At the DFT (r2SCAN) level, CaLiSb in #129 shows a V/N of 25.1 Å³ per atom.
At the DFT (r2SCAN) level, ZnCoLu in #74 shows a bulk modulus of 119 GPa.
At the DFT (r2SCAN) level, Zn₂Cd₃Se₂Te₃ in #44 (+2% biaxial strain in the (010) plane, other dimensions held) shows a lowest zone-center optical phonon frequency (negative if imaginary) of 31.50 cm^-1.
According to DFT (PBEsol), Ru3InSiGe in I4/mmm has a ρ of 10.25 g cm⁻³, a mean nearest-neighbour distance of 2.563 angstrom, a cell parameter a of 4.213 angstrom, a c-axis lattice parameter of 18.94 angstrom and an average In-site bond length (14 nearest neighbors) of 2.922 angstrom.
At the SCAN level, ScYSb in #129 shows a V/N of 25.4 Å³ per atom.
At the DFT (r2SCAN) level, SnPbO₃ in #167 shows a V/N of 13.5 Å³ per atom. As measured, SnPbO3 (Fd-3m) has a volume of 15.39 Å³/atom (diffraction).
According to hybrid DFT (HSE06), NbW₃ in #223 has a calculated bandgap of 0.00 eV.
At the PBEsol+D3 level, NaMgHgSb in F-43m shows a heat of formation of -0.38 eV atom⁻¹.